HSE predicts that As substituting for S in a sheet of Hf2TiS2Se4 (1 in 6) has a computed largest energy gap near the Fermi level of 0.631 eV and a computed energy gap between occupied and unoccupied states of 0.000 eV.
revTPSS predicts that a Cl atom occupying an O lattice site (ClO) in Ag5O6Pb2 [P-31m] (site fraction 1/12) (remark: doubtful: it includes the strain energy of another functional's geometry) has a substitution energy of 1.05 eV.
r²SCAN+D3(BJ)-ATM gives a neutral O interstitial in Sn2GeSiO8 [Imm2] (36-atom cell, from the pure elements) (remark: doubtful: it includes the strain energy of another functional's geometry) a ΔEf of 2.28 eV.
GGA-PBEsol gives a Si atom occupying a P lattice site (SiP) in potassium difluorophosphate [Pnma] (site fraction 1/4) a substitution energy of 1.13 eV.
r²SCAN gives Mg4SnSe3Te2 [Cm] an average volume per atom of 24.1 Å^3/atom.
LDA (VWN) predicts that a K atom occupying a La lattice site (KLa) in CaLaSe2 [P4/mmm] (25% K-doped) has an electronic density of states near the Fermi level (within about 0.4 eV) of 0.316 states/eV per atom.
WC predicts that the (110) AgHfPd2 surface [P4/mmm] (film 12.0 angstroms in thickness) has an electronic density of states near the Fermi level (within about 0.2 eV) of 0.405 states/eV per atom.
HSE12 predicts that AsBiCd2Cs2 [P4mm] has an electronic density of states near the Fermi level (within about 0.4 eV) of 0.033 states/eV per atom.
r²SCAN predicts that the (11-20) C4Hf2TiW surface [R3m] (film 4.7 angstroms in thickness) has an electron work function of 3.88 eV.
SevenNet-l3i5+D3(BJ) (machine-learned potential) predicts that a two-dimensional structure of Br6Li2Pd [P-31m] (1 ML) has a cleavage energy of 0.23 J m-2.
HSE12s predicts that the (11-20) Pd5Pt surface [P-6m2] (film 8.2 angstroms in thickness) has an electronic density of states near the Fermi level (within about 0.2 eV) of 1.271 states/eV per atom.
HSE predicts that the (001) surface of YbPtGe [Pnma] (3.7 Å film) has a computed band-gap energy of 0.00 eV. Experiment gives bulk YbPtGe (Pnma) a band gap of 0 eV (a metal, no gap).
HSE predicts that the (010) Au2SbSn2 surface [Cmc2_1] (film 12.6 angstroms in thickness) has an electron work function of 4.40 eV.
HSEsol+SOC predicts that SnSi7Ge8 [P-4m2] has a computed largest energy gap near the Fermi level of 0.651 eV and a computed energy gap between occupied and unoccupied states of 0.651 eV.
SevenNet-l3i5 (machine-learned potential) predicts that AgGeSc [P-62m] has an average volume per atom of 18.9 Å^3/atom.
r²SCAN gives a Cd atom occupying a Hf lattice site (CdHf) in zircon-type hafnium(IV) silicate (site fraction 1/6) a substitution energy of 12.89 eV.
BEEF-vdW gives the (010) strontium tellurate surface [P2/c] (film 12.1 angstroms in thickness) a CBM depth below vacuum of 4.21 eV.
HSE predicts that corundum-type diindium trisulfide has a computed largest energy gap near the Fermi level of 1.431 eV and a computed energy gap between occupied and unoccupied states of 1.431 eV. Experimentally, In2S3 (β, I41/amd) has a band gap of 2.0 eV (direct).
PET-OMAD-S (machine-learned potential) predicts that a Mg atom occupying a Sc lattice site (MgSc) (11-fold site) in Pt2Sc4Zn [R-3m] (site fraction 1/16) has a substitution energy of 0.25 eV.
PBEsol+U gives the (010) nickel(II) metavanadate surface [Amm2] (film 8.0 angstroms in thickness) a maximum local spin moment of 1.708 Bohr magnetons.
HSE03 predicts that the (10-10) FeGa3Mg2 surface [P6_3/mmc] (film 9.0 angstroms in thickness) has an electronic density of states near the Fermi level (within about 0.2 eV) of 0.243 states/eV per atom, a spin polarisation of the electronic states near the Fermi level of 18.61 % and a maximum local spin moment of 2.863 Bohr magnetons.
r²SCAN predicts that the (11-20) surface of TaSi2C3 [P3m1] (7.0 Å film) has a surface energy per unit area of 1.26 J m-2.
SG4 predicts that an In atom occupying a Ga lattice site (InGa) in AlBaGa [P4/nmm] (site fraction 1/8) has a computed energy gap between occupied and unoccupied states of 0.000 eV.
r²SCAN+D3(BJ)-ATM predicts that the (010) surface of CaYCu2Ga4 [Amm2] (10.6 Å film) has an electronic density of states near the Fermi level (within about 0.2 eV) of 0.378 states/eV per atom.